Calculated properties

hexagonal MoCu$_3$ (space group P6$_3$/mmc, hexagonal) (lattice parameters set to MoIr$_3$ values) was studied in HSE06 hybrid DFT, where its theoretical band gap equals 0.00 eV. ZnGePSb (space group Cc) was studied in CAM-B3LYP, where its shear modulus (Hill average) equals 47.20 GPa, its Young's modulus (Hill average) equals 115.0 GPa, its highest zone-centre vibration of the computed cell equals 378.0 cm⁻¹, its Poisson's ratio (Hill average) equals 0.218, its longitudinal speed of sound in a polycrystal equals 5.106 km/s and its transverse speed of sound in a polycrystal equals 3.065 km/s. Within MACE-MPA-0 (machine-learned potential), tetragonal Pd$_4$NiAu (space group P4/mmm, tetragonal) is found to have an energy of formation of -0.02 eV per atom. tetragonal W$_3$TiCN$_3$ (space group P4mm, tetragonal) was studied in HSE06 hybrid DFT, where its theoretical band gap equals 0.00 eV. trigonal CdMg$_2$O$_3$ (space group P3m1, trigonal) was studied in ωB97X, where its volume equals 13.5 Å³ per atom. Within r2SCAN+rVV10, hexagonal GeSb$_4$Te$_7$ (space group P$\bar{3}$m1, trigonal) (+1.6% axial strain in the [1$\bar{1}$00] direction) is found to have a theoretical band gap of 0.25 eV. In experiments on GeSb4Te7 (amorphous), the optical gap is 0.5 eV (film, optical transmission). Within DFT (PBEsol), MoP2 (space group Cmc21) (+6.75% shear strain between [001] and [010]) is found to have a density of states within about 0.2 eV of the Fermi level of 0.175 states/eV per atom, a Drude plasma energy (mean over directions) of 2.103 eV, a resistivity times mean free path, ρλ (mean over directions) of 44.74 10⁻¹⁶ Ω m², an energy relative to the unstrained cell of 32.24 meV/atom and a shear stress of 10.55 GPa. Within MACE-MPA-0 (machine-learned potential), MoSi2-type Ti2Pd (space group I4/mmm) is found to have a volume of 16.0 Å³ per atom. In experiments on it, the volume is 16.00 Å³/atom (diffraction). CdZn4SSe4 (space group I-4m2) was studied in evGW@r2SCAN, where its theoretical band gap equals 2.64 eV. Within DD-RSH-CAM, monoclinic K$_2$LuAlO$_4$ (space group P2/m, monoclinic) is found to have a theoretical band gap of 6.76 eV. ScCo3C (space group Pm-3m) was studied in r2SCAN meta-GGA, where its Poisson's ratio (Hill average) equals 0.305, its longitudinal speed of sound in a polycrystal equals 7.165 km/s, its transverse speed of sound in a polycrystal equals 3.795 km/s and its elastic Debye temperature equals 571.1 K. Within TASK, triclinic ordered MoSe$_{1.25}$S$_{0.25}$Te$_{0.5}$ (space group P1, triclinic) is found to have a hole mass (harmonic mean over directions) of 0.973 m_e. Within r2SCAN meta-GGA, orthorhombic ZrTa$_3$Zn$_2$ (space group Fmm2, orthorhombic) is found to have a resistivity at 300 K of 79.5 μΩ cm. Within DFT (PBEsol), tetragonal ordered BeSn$_{0.5}$Ge$_{0.5}$As$_2$ (space group I$\bar{4}$, tetragonal) (under biaxial strain of -1% in the (001) plane) is found to have an energy relative to the unstrained cell of 1.697 meV/atom and a mean in-plane stress, positive in tension of -1.330 GPa. tetragonal Mo$_2$IrRh (space group P4/mmm, tetragonal) was studied in r2SCAN meta-GGA, where its lattice constant a equals 3.877 Å, its lattice constant c equals 3.889 Å, its density equals 13.83 g/cm³, its mean distance to the nearest neighbour equals 2.742 Å, its shortest distance from Mo to its first shell of neighbours equals 2.742 Å and its longest distance from Mo to its first shell of neighbours equals 2.746 Å. Within optPBE-vdW, orthorhombic W$_2$V$_2$CN$_3$ (space group Cmmm, orthorhombic) (lattice parameters set to Ti$_2$V$_2$CN$_3$ values) is found to have a theoretical band gap of 0.00 eV. tetragonal Zr$_2$Si (space group I4/mcm, tetragonal) was studied in PET-OMat-S (machine-learned potential), where its volume equals 19.5 Å³ per atom. As measured, it has a volume of 19.29 Å³/atom (diffraction). Within DFT (PBEsol), tetragonal SrCu$_2$SiS$_4$ (space group I$\bar{4}$2m, tetragonal) (under biaxial strain of +2.4% in the (001) plane) (remark: without LO-TO splitting) is found to have a top optical phonon of 507 cm⁻¹. orthorhombic FeCd$_2$ (space group Cmcm, orthorhombic) was studied in DFT-LDA, where its density of states within about 0.2 eV of the Fermi level equals 0.595 states/eV per atom, its spin polarisation near the Fermi level equals -45.13 % and its largest spin moment on one atom equals 2.482 μB. rhombohedral Ba$_2$CuAg (space group R3m, rhombohedral) was studied in HSE06 hybrid DFT, where its volume equals 40.3 Å³ per atom. Within DFT (PBEsol), cubic ScCu$_4$In (space group F$\bar{4}$3m, cubic) (+0.8% axial strain in the [001] direction) is found to have a density of states within about 0.2 eV of the Fermi level of 0.111 states/eV per atom, an energy relative to the unstrained cell of 0.413 meV/atom and a uniaxial stress, positive in tension of 1.169 GPa. tetragonal ordered CuIn$_{0.5}$Al$_{0.5}$S$_2$ (space group I$\bar{4}$2m, tetragonal) (-4.5% axial strain along [001] at fixed cross-section) was studied in DFT (PBEsol) (remark: without LO-TO splitting), where its top optical phonon equals 473 cm⁻¹. Within HSE06 hybrid DFT, orthorhombic Ta$_3$Pd (space group Cmmm, orthorhombic) is found to have a bulk modulus of 209 GPa. orthorhombic ordered Hf$_{0.125}$Ti$_{0.125}$Zr$_{0.75}$ (space group Cmmm, orthorhombic) was studied in SOGGA, where its density of states within about 0.2 eV of the Fermi level equals 1.576 states/eV per atom.